First-principles data

With MS2, we obtain for TiV$_3$O$_8$ [C2/m] ([100], [010] shear strain component = +1.5%) a calculated band gap of 0.00 eV.
Calculations on cubic SrTiO3 [Pm-3m] (+1% uniaxial strain along [110]) with GGA-PBEsol (remark: without LO-TO splitting) yield a highest Γ-point phonon frequency of 534 cm⁻¹. In experiments on unstrained SrTiO3 (cubic perovskite, Pm-3m), the highest zone-centre phonon is 546.1 cm⁻¹ (single crystal, 300 K, FTIR reflectivity).
With MACE-MPA-0 (machine-learned potential), we obtain for Li$_8$RhO$_6$ [P6$_3$cm] a lowest q = 0 optical phonon frequency ν$_{opt}$ (minus sign if imaginary) of 92.48 cm⁻¹.
With revPBE+D3(BJ), we obtain for 2H-tin disulfide ((0001) in-plane biaxial strain of -1.2%) a V/N of 21.2 Å³ per atom.
With MACE-MPA-0 (machine-learned potential), we obtain for wurtzite aluminum nitride ((0001) in-plane biaxial strain of +1%) a V/N of 10.8 Å³ per atom. Experiment gives unstrained AlN (P63mc) a volume of 10.43 Å³/atom (diffraction).
With GGA-PBE, we obtain for beta-cristobalite silica [I$\bar{4}$2d] ((001) in-plane biaxial strain of +0.5%) a lowest q = 0 optical phonon frequency ν$_{opt}$ (minus sign if imaginary) of 116.7 cm⁻¹, a mean electronic dielectric constant ε$_∞$ of 2.190, an orientationally averaged refractive index in the long-wavelength limit of 1.480 and a birefringence (n$_e$ − n$_o$) of 0.000. Experimentally, unstrained SiO2 (quartz (amethyst), P3121) has a size of the birefringence of 0.009 (single crystal). Experimentally, unstrained SiO2 (quartz) has a refractive index of 1.544 (white light). Experimentally, unstrained SiO2 (α-quartz, P3121) has an electronic permittivity of 2.4.
With PBE+U, we obtain for EuZn$_2$Sn$_2$ [P4/nmm] a total magnetic moment per atom of 0.00 μB per atom.
Calculations on K$_3$CdFe$_2$F$_9$ [P4/mmm] with PBE+U yield a highest spin moment of any atom of 3.790 Bohr magnetons.